Calculated properties

| formula | space group | functional | remark | result | expt. |
|---|---|---|---|---|---|
| NaBeAs | P63/mmc | r2SCAN+rVV10 with independent particles and HSE06's gap, where absorption reaches 1 per μm | by direct transitions alone, 0.61 eV above the indirect gap | photon energy at α = 1 × 10⁴ cm⁻¹ 2.60 eV | - |
| hexagonal LuHS | P-6m2, #187 | HSE | - | calculated band gap 2.30 eV | - |
| alpha-PbO2-type CaCl2 | - | Boltzmann equation in r2SCAN+rVV10 | - | direction-averaged lattice thermal conductivity κL at 300 K from dispersion-corrected r2SCAN 1.94 W m⁻¹ K⁻¹; lowest principal lattice thermal conductivity at 300 K from the phonon Boltzmann equation with r2SCAN force constants 1.74 W m⁻¹ K⁻¹; relative coherence contribution to the lattice thermal conductivity at 300 K (BTE, r2SCAN) 17 %; mean relative spectral width of the phonon modes at 300 K from Boltzmann transport theory at the r²SCAN level 3.3 %; lattice thermal conductivity anisotropy ratio κ_max/κ_min at 300 K (BTE, r2SCAN) 1.22 | CaCl2 (Pnnm): thermal conductivity 0.04 W/(cm K) |
| tetragonal barium samarium palladium oxide BaSm2PdO5 | P4/mbm, #127 | r²SCAN | 4f moments left out | total magnetic moment per atom 0.00 μ_B/atom | - |
| ZrSeS2 | Pm | r2SCAN+rVV10 | - | effective mass of electrons 0.31 m₀ | - |
| tetragonal potassium tin iodide KSn2I5 | I4/mcm, #140 | r2SCAN+rVV10 | - | effective mass of electrons 0.31 m₀ | - |
| orthorhombic TlF | Pbcm | r²SCAN | - | total magnetic moment per atom 0.00 μ_B/atom | - |
| rhombohedral Li2ZrTeO6 | R3, #146 | r2SCAN, an upper bound | - | ferroelectric double-well depth 2.5 meV/atom; ferroelectric switching barrier 5.2 meV/atom | - |
| orthorhombic LiSbS2 | Fdd2, #43 | r2SCAN, averaged at 300 K | - | direction-averaged hole mass 0.18 m₀ | - |
| orthorhombic MgSbAs | I2_12_12_1, #24 | HSE | - | calculated direct band gap 1.41 eV | - |
| monoclinic tin oxide Sn3O4 | C2/m, #12 | r2SCAN+rVV10 | - | crystallographic density Dx 6.17 g/cm^3; energy relative to competing phases 83 meV/atom; cohesive energy 4.70 eV atom⁻¹ | - |
| orthorhombic lithium gold nitride Li7AuN2 | Cmmm, #65 | r2SCAN+rVV10 | - | effective mass of electrons 0.13 m₀ | - |
| BaGe2I4 | P-3m1 | r2SCAN+rVV10 | - | total magnetic moment per atom 0.00 μ_B/atom | - |
| LiMgCdIn | R-3m | r2SCAN, from the optical spectrum | - | plasma frequency ωp of the free electrons 6.56 eV | - |
| orthorhombic rhenium aluminum silicide ReAlSi | Imm2, #44 | r2SCAN+rVV10 | - | mh* along the heaviest direction 14.33 m₀; splitting between the top two valence bands at the VBM 0.96 eV; minimum energy separation to the next conduction band for states near the CBM 0.66 eV; minimum VB1–VB2 splitting over states near the VBM 0.77 eV; max(⟨me*⟩, ⟨mh*⟩) 0.56 m₀; contrast in directionality between electrons and holes 16.3 | - |
| Zr5CuBi3 | P63/mcm | r²SCAN | - | heat of formation -0.48 eV atom⁻¹ | - |
| trigonal In3AsSe3 | P3m1, #156 | HSE06+D3 | - | average volume per atom 26.5 Å^3/atom | - |
| tetragonal barium copper arsenide BaCu2As2 | I4/mmm, #139 | GGA-PBEsol | - | crystallographic density Dx 6.97 g/cm^3; electronic DOS g(EF) 0.46 per eV per atom | - |
| monoclinic LiTe2Cl3 | C2/m, #12 | HSE | - | calculated band gap 1.32 eV | - |
| monoclinic indium aluminum telluride InAlTe3 | Cc, #9 | r²SCAN | - | total magnetic moment per atom 0.00 μ_B/atom | - |
| YBC | Cmcm | r2SCAN+rVV10 | - | flat-surface absorptance averaged over the solar spectrum 53 %; −Re(ε)/Im(ε) at a wavelength of 633 nm 0.00; optical reflectivity at a wavelength of 633 nm 45 %; reflectance contrast between polarisations at 633 nm 20 points | - |
| cubic Ba2Sr2Ti3GeO12 | Pn-3m, #224 | r²SCAN | - | total magnetic moment per atom 0.00 μ_B/atom | - |
| orthorhombic KMoO2(AsO4) | Fddd, #70 | r²SCAN | - | average volume per atom 16.0 Å^3/atom | KMoO2(AsO4) (Pnma): volume 13.70 Å³/atom (293 K, diffraction) |
| monoclinic indium chromium bromide InCrBr3 | C2/c, #15 | r2SCAN+rVV10, averaged at 300 K | - | direction-averaged hole mass 5.24 m₀ | - |